Within DFT (PBEsol), Al4Ba (I4/mmm) is found to have a volume of 22.9 Å³/atom.

BaInCoO4 (P212121) was studied in PBE+U, where its volume equals 17.6 Å³/atom.

Within SevenNet-0 (machine-learned potential), MgCrO4 (magnesium chromate) (Cmcm) is found to have a volume of 12.8 Å³/atom. When MgCrO4 (Cmcm) is measured, the volume is 11.78 Å³/atom (diffraction).

Within PET-MAD-S 1.6 (machine-learned potential), Ta4AlTe4Se4 (F-43m) is found to have a volume of 25.7 Å³/atom.

Ag5Cl2PS4 (Amm2) (-1.6% biaxial strain in the (010) plane) was studied in DFT-LDA, where its volume equals 19.3 Å³/atom. As measured, unstrained Ag5Cl2PS4 (Amm2) has a volume of 21.53 Å³/atom (diffraction).

H2O (water) (P42nm) was studied in SevenNet-l3i5+D3(BJ) (machine-learned potential), where its volume equals 6.2 Å³/atom. As measured, H2O (R-3) has a volume of 8.32 Å³/atom (diffraction).

InN2P (P3m1) was studied in DFT (PBEsol), where its volume equals 14.3 Å³/atom.

Within PET-OMat-S (machine-learned potential), L12 PbPt3 is found to have a volume of 17.6 Å³/atom. As measured, it has a volume of 16.71 Å³/atom (diffraction).

Within DFT (PBE), ordered CdSe0.5Te0.5 (P-4m2) is found to have a volume of 32.9 Å³/atom.

Within PBE+D3(BJ), TaMo3S8 (Imm2) is found to have a volume of 17.6 Å³/atom.

Pb2MgSSe2 (Immm) was studied in AM05, where its volume equals 25.8 Å³/atom.

Within SevenNet-0 (machine-learned potential), HgZn3S4 (Cm) is found to have a volume of 21.8 Å³/atom.

anti-ThCr2Si2-type Er2BiO2 (I4/mmm) (at 8 GPa) was studied in DFT (PBEsol), where its volume equals 17.7 Å³/atom.

Pb7Bi4Se13 (C2/m) (-1% uniaxial strain along [100]) was studied in DFT-LDA, where its volume equals 27.5 Å³/atom. When unstrained Pb7Bi4Se13 (C2/m) is measured, the volume is 28.43 Å³/atom (100 K, diffraction).

Within DFT (PBEsol), Hf2NbSe8Zr (P-4m2) is found to have a volume of 22.4 Å³/atom.

Within DFT-LDA, AgSbSe2 (silver antimony selenide) (R-3m) is found to have a volume of 22.4 Å³/atom.